Simulation summary

When a (001) slab of baddeleyite-type HfO2 (5.2 Å film) is calculated with DFT-PBEsol, the CBM depth below vacuum is 2.89 eV. When HfO2 (phase not stated) is measured, the electron affinity is 2.5 eV.
When a neutral S vacancy (next to 3 Nb) in NbMoS4 (P-6m2) (24-atom cell, from the pure elements) is calculated with DFT (LDA) (remark: doubtful: it includes the strain energy of another functional's geometry), the formation enthalpy is 2.71 eV.
When a (11-20) slab of Cd4ZnTe5 (R3m) (4.5 Å film) is calculated with optB88-vdW, the CBM depth below vacuum is 3.37 eV.
When HfZrGeTiO8 (P2) is calculated with LDA+U (remark: doubtful), the hole effective mass (harmonic mean over directions) is 2.012 m₀.
When Sb substituting for Te (site 2 of 3) in Be2Zn3Se2Te3 (Cm) (1 in 9) is calculated with DFT-PBE (remark: doubtful: the moment doesn't fit the electron count, so bands are partly filled on this k-mesh), the total spin magnetic moment of the cell is 0.556 μB and the largest local magnetic moment (spin contribution) is 0.073 μB.
We ran DFT (r2SCAN) on the (11-20) surface of NaBiS2 (R-3m) (6.1 Å film) and found that its computed band gap is 0.65 eV. As measured, NaBiS2 (alloy, Fm-3m) has a band gap of 1.4 eV (nanostructure, optical absorption).
We ran DFT-PBEsol on a Si_N center in a sheet of BN (1 in 16) and found that its a-axis lattice constant is 2.513 angstrom, its thickness excluding van der Waals radii is 1.799 angstrom, its average nearest-neighbor distance at the 3-coordinate dopant site is 1.948 angstrom and its change in the in-plane area per atom is 0.656 %.
We ran DFT (r2SCAN) on a B_C center in a sheet of C (12.5% B) and found that its vacuum work function is 5.56 eV.
We ran DFT (r2SCAN) on a Hf_Nb center in TaNbC2 (P-6m2) (1 in 8) and found that its a-axis lattice constant is 3.705 angstrom, its cell length c is 4.439 angstrom, its average nearest-neighbor distance at the 5-coordinate dopant site is 2.207 angstrom and its volume change per atom is 0.634 %.
When C substituting for N (site 2 of 4) in BaCa3Zn2N4 (Amm2) (1 in 12) is calculated with DFT-PBE, the substitution energy E_sub is 2.70 eV.
When a (10-10) slab of ZrN (P6_3/mmc) (11.1 Å film) is calculated with revPBE (remark: doubtful: it includes the strain energy of another functional's geometry), the γ_surf is 1.87 J/m2.
When LaY3O6 (P3m1) is calculated with DFT (r2SCAN), the a-axis lattice constant is 3.731 angstrom and the cell length c is 11.83 angstrom.